| compound | space group | case | theory | remark | result | observed |
|---|---|---|---|---|---|---|
| Cs2NbSeCl5 | I4mm | - | HSE06 | - | calculated largest eigenvalue gap in the neighborhood of the Fermi level 2.659 eV; calculated E_gap (HOMO-LUMO) 2.659 eV | - |
| ScTl₅S₄ | C2/m | sheet, 1 layer | LDA | - | E_vac − E_VBM 4.49 eV | - |
| ScAl₅N₆(101̄0) slab | P31m | 9.6 Å film | HLE16 | - | CBM depth below vacuum 3.01 eV | - |
| InAlGaP₂As | C2 | - | optB88-vdW | - | average electron effective mass 0.09 m0 | - |
| ZrNi3Zn2 | P-3m1 | (10-10) surface, 10.8 Å film | r²SCAN | - | DOS near E_F (about ±0.2 eV) 0.612 states/eV per atom | - |
| BaZn₃P₃ | Pm3̄n | indium atom occupying a zinc lattice site, 1 in 12 | HSE06 | doubtful: this method may have relaxed the cell to another structure than the given one | energy of substitution -0.25 eV | - |
| Ba₃Zr₂TaO₉ | P3̄m1 | hafnium atom occupying a zirconium lattice site, 1 in 4 | vdW-DF3-opt2 | doubtful: it includes the strain energy of another functional's geometry | energy of substitution -0.27 eV | - |
| SrRuAlO₆(112̄0) slab | P312 | 10.0 Å film | PBEsol | - | workfunction 6.26 eV | - |
| NbPtAu(001) slab | Cmcm | 4.6 Å film | MS1 | doubtful: it includes the strain energy of another functional's geometry | surface formation energy 1.83 J m-2 | - |
| Sr₃Ag₂Ga₇ | C2/m | neutral strontium vacancy (20-fold site), 36-atom cell, from the pure elements | AM05 | doubtful: it includes the strain energy of another functional's geometry | formation energy E_f 2.72 eV | - |
| Cu₂CrS₄ | P4̄2m | - | rVV10 | - | calculated energy band gap 0.24 eV | - |
| NbRhAu(110) slab | I4mm | 4.7 Å film | HSE06 | doubtful: it includes the strain energy of another functional's geometry | surface formation energy 1.59 J m-2 | - |
| Ge3SiC4 | P-6m2 | neutral Ge interstitial, 32-atom cell, from the pure elements | PBEsol+D3 | doubtful: it includes the strain energy of another functional's geometry | formation energy E_f -0.21 eV | - |
| LuPO₄ (lutetium phosphate) | I4₁/a | (001) surface plane, 11.0 Å film | r²SCAN | - | E_vac − E_VBM 7.61 eV | - |
| In₂NP | P3m1 | neutral interstitial hydrogen, 36-atom cell | HSE06 | - | calculated E_gap (HOMO-LUMO) 0.000 eV | - |
| BaCoSi₂(100) slab | Pmmn | 3.9 Å film | vdW-DF3-opt1 | - | DOS near E_F (about ±0.2 eV) 0.829 states/eV per atom | - |
| In₂BAs₃ | P3m1 | neutral arsenic vacancy (site 5 of 6), 48-atom cell, from the pure elements | r²SCAN+D3(BJ)-ATM | - | formation energy E_f 1.94 eV | - |
| BaMoF₆(112̄0) slab | R3̄m | 11.2 Å film | PBEsol | - | maximum local spin moment 1.365 Bohr magnetons | - |
| Zr₂N₂O(010) slab | C2/m | 8.5 Å film | r²SCAN | - | surface formation energy 1.31 J m-2 | - |
| ordered Hf₀.₂₅Ti₀.₇₅NiSi | P4̄3m | neutral antisite nickel on the titanium sublattice, 24-atom cell, from the pure elements | WC | doubtful: it includes the strain energy of another functional's geometry | formation energy E_f 3.83 eV | - |
| zircon scandium vanadate | - | - | HSE06 | - | calculated largest eigenvalue gap in the neighborhood of the Fermi level 4.252 eV; calculated E_gap (HOMO-LUMO) 4.252 eV | optical gap 3.49 eV (77 K, lowest band of the luminescence excitation spectrum) |
| TaCrAlC | P-6m2 | (11-20) surface, 7.4 Å film | HSE06 | - | net magnetic moment μ 0.64 Bohr magnetons per atom | - |
| Li₅NbO₅ | C2/c | neutral niobium vacancy, 44-atom cell | DD-r²SCANH | - | calculated largest eigenvalue gap in the neighborhood of the Fermi level 3.915 eV; calculated E_gap (HOMO-LUMO) 3.915 eV; total spin moment per cell 3 Bohr magnetons; maximum local spin moment 0.742 Bohr magnetons | - |
| Ag9ZnIn2 | P4/mmm | neutral In-on-Ag antisite (site 3 of 4), 24-atom cell | BLYP | - | DOS near E_F (about ±0.4 eV) 0.274 states/eV per atom | - |